Computed values

SevenNet-0 (machine-learned potential) predicts that Al4BAs5 in Imm2 has a bulk modulus B of 71 GPa.
PET-MAD-S 1.6 (machine-learned potential) predicts that InGa2P2As in Imm2 has a bulk modulus B of 68 GPa.
GGA-PBEsol predicts that MgCdZnO3 in P3m1 has a bulk modulus B of 119 GPa.
GGA-PBE gives C40 NbGe2 a bulk modulus B of 143 GPa.
PET-MAD-S 1.6 (machine-learned potential) predicts that W2MoSi6 in Fmmm has a bulk modulus B of 199 GPa.
GGA-PBE predicts that LiCd in P4/mmm has a bulk modulus B of 31 GPa.
r²SCAN predicts that chalcopyrite AgGaTe2 has a bulk modulus B of 47 GPa. Experimentally, it has a bulk modulus of 41.2 GPa (by x-ray diffraction under pressure, on a powder).
PET-OMat-S (machine-learned potential) predicts that Li4As3PSe8 in Cm has a bulk modulus B of 19 GPa.
PET-OMat-S (machine-learned potential) predicts that AlInGa2P3As in Pm has a bulk modulus B of 68 GPa.
PET-OMAD-S (machine-learned potential) gives TiNb2N3 in Cmcm a bulk modulus B of 281 GPa.
GGA-PBE predicts that half-Heusler LiZnAs in F-43m has a bulk modulus B of 55 GPa.
PET-OMAD-S (machine-learned potential) predicts that Cd4Te3Se in P-43m has a bulk modulus B of 43 GPa.
PET-MAD-S 1.6+D3(BJ) (machine-learned potential) gives SnGeSb4Te8 in Cm a bulk modulus B of 31 GPa.
MACE-MPA-0 (machine-learned potential) predicts that Ta3NbN4O4 in Cm has a bulk modulus B of 199 GPa.
SevenNet-0+D3(BJ) (machine-learned potential) gives SnGe3Si2N8 in Pm a bulk modulus B of 147 GPa.
PET-OMat-S (machine-learned potential) predicts that MgHg2ZnTe4 in I-4 has a bulk modulus B of 36 GPa.